Simulation summary

stannite-type CdCu2GeTe4, +0.8% uniaxial strain along [001] by PBEsol -> lowest zone-centre optic mode frequency (negative when imaginary) 41.91 1/cm
Sr2PN [Cm, no. 8] by r²SCAN -> formation energy per atom -0.74 eV atom⁻¹
Al2CO [R-3m, no. 166] by PBEsol -> lowest zone-centre optic mode frequency (negative when imaginary) 146.5 1/cm
Si7Ge5P16 [P1, no. 1] by PET-MAD-S 1.6 (machine-learned potential) -> transverse wave speed cT in a polycrystalline solid 3.406 km/s, elastic-constant Debye temperature TD 406.6 K
vanadium tin oxide (VSnO4) [I41md, no. 109] by MACE-MPA-0 (machine-learned potential) -> volume per atom 11.4 Å³ per atom
Ga2Cu2Se3S [C2, no. 5], at 4 GPa by B1WC -> calculated band gap 1.75 eV [observed: CuGaS0.5Se1.5 (alloy, I-42d) at ambient pressure: band gap 1.87 eV (experimental value quoted from Samanta)]
ZrBa2S2Te2 [I4/mmm, no. 139] by MGGAC -> reciprocal of the direction-averaged inverse hole effective mass 0.391 m0
intermetallic Ag3NiIn2 [Pm, no. 6] by HISS (remark: doubtful: it relaxed to a cell whose proportions differ from the given one's by over 8%) -> DOS within ~0.4 eV of EF 0.260 states/eV per atom
Pb4HgSTe4 [R-3m] by PET-OMat-S (machine-learned potential) -> formation energy per atom -0.34 eV atom⁻¹
Hf2ZrWN4 [Pmm2] by r²SCAN+SOC -> volume per atom 11.2 Å³ per atom
TiNb [Fd-3m] by HSE06 -> volume per atom 17.5 Å³ per atom
strontium bismuth selenide (Sr2Bi2Se7) [Imma, no. 74] by HISS -> volume per atom 30.3 Å³ per atom
intermetallic YCuGa5 [P4/mmm, no. 123] by HSE06 -> volume per atom 18.1 Å³ per atom
intermetallic NbAg3 [P4/nmm, no. 129] by LDA -> DOS within ~0.2 eV of EF 0.566 states/eV per atom
Sn5Ge2Si3 [R3m, no. 160] by r²SCAN (remark: without LO-TO splitting) -> top zone-centre optical mode 359 1/cm
scheelite-type BaMoO4 [I41/a], +0.8% uniaxial strain along [100] by SevenNet-0 (machine-learned potential) -> E_strain 0.158 meV per atom, longitudinal stress in uniaxial tension (+) or compression (−) 0.367 GPa
ZrRu4Al3 [P4/mmm] by r²SCAN -> lattice constant a 4.325 angstrom, c 6.119 angstrom, mass density 8.362 g/cc, mean nearest-neighbor separation 2.627 angstrom
Au2KSbSe4 [I-42m, no. 121] by PET-OMat-S (machine-learned potential) -> lowest zone-centre optic mode frequency (negative when imaginary) -41.78 1/cm
intermetallic Sc2Ru3Ir [R-3m, no. 166] by r²SCAN -> B0 212 GPa
lithium lead fluoride (Li2PbF6) [P-31m, no. 162] by DD-RSH-CAM -> calculated lowest direct bandgap 9.101 eV
PtLaSiN [P4/nmm, no. 129] by HSE06 -> B0 158 GPa
MnRb2GeS4 [I-42m, no. 121], on the lattice of Rb2MnSnS4 by r²SCAN -> maximum zone-centre phonon frequency ω_max of the modelled cell 379.8 1/cm, maximum site-projected spin moment 4.447 μB
Ga2Se2Te [R3m, no. 160] by r²SCAN+rVV10 -> DOS within ~0.2 eV of EF 0.252 states/eV per atom
indium gallium germanide (InGa2Ge) [P4/mmm, no. 123] by HSE06 -> B0 54 GPa
Na2RuCl6 [R-3] by r²SCAN+rVV10 (remark: doubtful: the run may have ended in a false, metastable or unconverged electronic or spin state) -> calculated band gap 0.00 eV
titanium telluride (TiTe2) [P63mc, no. 186] by rVV10 -> volume per atom 28.4 Å³ per atom [observed: TiTe2 (P-3m1): volume 26.76 Å³/atom (diffraction)]
Co2RuSi2 [I4/mmm], -1% biaxial strain in the (001) plane by mBEEF -> volume per atom 11.7 Å³ per atom
Al2B4AsP5 [Cm, no. 8] by HSE06 -> calculated band gap 0.92 eV
cesium sodium silver selenide (CsNaAg2Se2) [P-3m1, no. 164] by HSE06 -> volume per atom 27.2 Å³ per atom
GaBAsSb [I212121] by PET-OMat-S+D3(BJ) (machine-learned potential) -> formation energy per atom 0.11 eV atom⁻¹
magnesium cadmium mercury sulfide (MgCdHg3S5) [R3m, no. 160], -4.5% biaxial strain in the (10-10) plane, other dimensions held by PET-MAD-S 1.6 (machine-learned potential) -> E_strain 41.90 meV per atom, direction-averaged in-plane stress σip (positive for tension) -6.391 GPa
HgHI [P1, no. 1] by PET-OMAD-S+D3(BJ) (machine-learned potential) -> lowest zone-centre optic mode frequency (negative when imaginary) 11.47 1/cm